| Compound | Space group | Case | Theory | Bulk modulus B [GPa] | lab value |
|---|---|---|---|---|---|
| ZnMgO2 | R3m | (0001) biaxial strain, ε = +0.75% | GGA-PBEsol | 127 | - |
| Au | Fm-3m | - | GGA-PBEsol | 175 | bulk modulus = 173 GPa (fcc) |
| B1 lanthanum monosulfide | - | - | PBEsol+D3(BJ) | 99 | bulk modulus = 89 GPa |
| WSi2Ru | Fm-3m | - | PET-OMAD-S (machine-learned potential) | 241 | - |
| antifluorite Li2Se | Fm-3m | - | GGA-PBEsol | 36 | - |
| AlH3 | R-3c | +2% biaxial strain in the (10-10) plane | GGA-PBEsol | 34 | AlH3 (R-3c): bulk modulus = 45.3 GPa (powder, synchrotron X-ray diffraction in a diamond anvil cell to about 50 GPa) |
| PdIr | P4/mmm | - | GGA-PBEsol | 294 | - |
| w-aluminum nitride | - | at 10 GPa | PET-OMAD-S (machine-learned potential) | 239 | AlN (wurtzite, P63mc) at ambient pressure: bulk modulus = 210 GPa (300 K, adiabatic, derived from single-crystal stiffnesses) |
| Sc3TiN4 | Pm-3m | - | PET-OMAD-S (machine-learned potential) | 234 | - |
| niobium diantimonide (NbSb2) | C2/m | - | GGA-PBEsol | 109 | - |
| fluorite-type PtGa2 | Fm-3m | on the lattice of AuGa2 | GGA-PBEsol | 79 | - |
| L12 Rh3Ti | - | - | PET-OMAD-S (machine-learned potential) | 233 | - |
| Al2InNAs2 | I-4m2 | - | PET-OMat-S+D3(BJ) (machine-learned potential) | 86 | - |
| CsCl-type GaCo | - | cell parameters taken from CoAl | GGA-PBEsol | 219 | - |
| SnTe | R3m | - | PET-OMAD-S (machine-learned potential) | 43 | SnTe (cubic, Fm-3m): bulk modulus = 44.7 GPa (single crystal, 150 K, from single-crystal elastic constants) |
| wurtzite cadmium sulphide | P63mc | - | GGA-PBEsol | 62 | bulk modulus = 60.7 GPa |
| SnSr2 | Pnma | - | GGA-PBEsol | 25 | - |
| SnPdMgLi | F-43m | - | PET-OMAD-S (machine-learned potential) | 77 | - |
| Zn4Se3O | P-43m | - | PET-OMAD-S (machine-learned potential) | 78 | - |
| Mg5Cd | P-62m | - | GGA-PBEsol | 42 | - |
| ScInN2 | P3m1 | - | PET-OMAD-S (machine-learned potential) | 139 | - |
| InCuPd2 | P3m1 | - | GGA-PBEsol | 139 | - |
| silver metasilicate (Ag2SiO3) | Cmcm | - | PET-OMAD-S (machine-learned potential) | 71 | - |
| diamond-cubic Ge | Fd-3m | - | PBE+D3 | 58 | bulk modulus = 77.2 GPa (isothermal) |